Computed values

Within DFT-PBEsol, WFe₇ in Im-3m is found to have a lattice parameter a of 5.704 Å, a density of 10.28 g/cm³, an average distance from each atom to its closest neighbor of 2.470 Å, a minimum first-shell coordination distance d_min of W of 2.470 Å and a longest center-to-vertex distance in the W coordination polyhedron of 2.470 Å.
Within DFT-PBE, tetragonal rutile tin dioxide ((001) biaxial strain, ε = +0.8%) is found to have a CBM effective mass of 0.17 m_e. Experiment gives unstrained SnO2 (P42/mnm) an electron mass of 0.3 m_e (density-of-states).
pyrite-type palladium disulfide was studied in HSEsol, where its computed E_gap equals 0.00 eV. As measured, PdS2 (Pbca) has a band gap of 0.7 eV.
wurtzite magnesium telluride ((0001) biaxial strain, ε = +0.75%) was studied in MACE-MPA-0+D3(BJ) (machine-learned potential), where its softest optical mode frequency at q = 0 (negative if unstable) equals 31.98 cm-1.
ZrHfN₂ in Amm2 was studied in DFT-PBEsol, where its volume equals 11.6 Å^3/atom.
SnSi₆Ge₇ in R3 ((0001) biaxial strain, ε = +1.6%) was studied in GFN1-xTB (tight binding), where its energy relative to the unstrained structure equals 5.511 meV/atom and its mean in-plane stress (negative in compression) equals 2.276 GPa.
Within DFT-PBEsol, ZrHfPb₂O₆ in P4/mmm is found to have a lattice parameter a of 4.129 Å, a cell length c of 8.259 Å, a density of 9.200 g/cm³ and an average distance from each atom to its closest neighbor of 2.235 Å.
BaSr2Sn3O9 in P4/mmm (+3% biaxial strain in the (001) plane) was studied in rigid-ion Morse (force field), where its energy relative to the unstrained structure equals 21.63 meV/atom and its mean in-plane stress (negative in compression) equals 7.947 GPa.
Within hybrid DFT (HSE06), cubic vanadium monoxide (cell parameters taken from VN) is found to have a maximum site-projected spin moment of 2.644 μ_B.
Mg₃H₄O₅ in P-3m1 (+2% [1-100] uniaxial strain) was studied in r2SCAN+D3(BJ), where its average lateral strain equals -0.382 %.
Pb₄S₃Se in R-3m (sheared by +3% between the [1-100] and [0001] axes) was studied in DFT (r2SCAN), where its computed E_gap equals 0.64 eV.
A sheet of WSSe (+2% uniaxial strain in its plane, at right angles to a shortest lattice vector) was studied in DFT-PBEsol, where its in-plane lateral strain equals -0.345 %.
zinc-blende AlP in F-43m (on the lattice of GaP) was studied in DFT-PBEsol, where its average distance from each atom to its closest neighbor equals 2.355 Å and its mean Al-site bond distance (CN = 4) equals 2.355 Å.
Within DFT-PBE, Zn₅Mg₃O₈ in Pm is found to have a volume of 12.9 Å^3/atom.
In₂YN₃ in P-3m1 was studied in DFT (LDA) (remark: doubtful), where its hole conductivity effective mass (directional harmonic mean) equals 0.637 m_e.
Within hybrid DFT (HSE06), LiBiTi2O6 in R3 (+2% biaxial strain in the (0001) plane, other dimensions held) is found to have a computed E_gap of 4.15 eV.
Ti₃HfSi₈ in Amm2 was studied in PET-OMAD-S (machine-learned potential), where its volume equals 14.4 Å^3/atom.
Within SevenNet-l3i5 (machine-learned potential), antifluorite potassium hexachlororhenate in Fm-3m (remark: not the ground state) is found to have a ΔHf of -1.32 eV/atom. When it is measured, the formation enthalpy is -1310.4 kJ/mol (298 K).
rutile germanium dioxide ((001) biaxial strain, ε∥ = +2%, ε⊥ = 0) was studied in DFT-PBE, where its average distance from each atom to its closest neighbor equals 1.908 Å, its minimum first-shell coordination distance d_min of Ge equals 1.908 Å and its longest center-to-vertex distance in the Ge coordination polyhedron equals 2.001 Å.
Within SCAN, Ga₂TeS in P4/mmm is found to have a volume of 21.5 Å^3/atom.
Al₂GaScN₄ in P3m1 was studied in GW (G0W0@PBE), where its computed E_gap equals 4.36 eV.
Within DFT-PBE, HgCdS₂ in P-4m2 is found to have a hole conductivity effective mass (directional harmonic mean) of 0.119 m_e.
Ga₂InAlO₆ in R3 was studied in DFT-PBE (remark: doubtful), where its hole conductivity effective mass (directional harmonic mean) equals 1.540 m_e.
Within DFT-PBEsol, Co₇Rh₃ in P3m1 ((0001) biaxial strain, ε = +1%) is found to have an electronic density of states near the Fermi level (within about 0.2 eV) of 1.094 states/eV per atom, a spin polarization near the Fermi level of -21.71 %, a maximum site-projected spin moment of 1.760 μ_B and a mean in-plane stress (negative in compression) of 5.034 GPa.
Within DFT-PBE, ZrHfSi₂O₈ in C222 (cell parameters taken from HfZrTi₂O₈) is found to have a computed E_gap of 3.41 eV.
Within MACE-MPA-0 (machine-learned potential), TiNbS4 in Cmmm is found to have a softest optical mode frequency at q = 0 (negative if unstable) of 49.64 cm-1.
PtTiS₄ in P2/m (at a pressure of 1.5 GPa) was studied in PBE+D3(BJ), where its longest center-to-vertex distance in the Ti coordination polyhedron equals 2.430 Å and its (V − V0)/V0 equals -3.247 %.
GaInCu₂O₄ in P-3m1 (-2.4% [1-100] uniaxial strain) was studied in DFT-PBEsol, where its volume equals 12.2 Å^3/atom.
NbSnBaKO₆ in F-43m was studied in DFT (r2SCAN), where its ΔHf equals -2.67 eV/atom.
Within WC, FeSrO₂ in P4/mmm ((001) biaxial strain, ε = +2.4%) is found to have a total magnetic moment per atom of 0.78 μB per atom.
GaCuSTe in R3m was studied in PBEsol+D3(BJ), where its computed E_gap equals 0.15 eV.
Within DFT-PBE, CoWSi₂ in P4/mmm is found to have a softest optical mode frequency at q = 0 (negative if unstable) of 115.6 cm-1.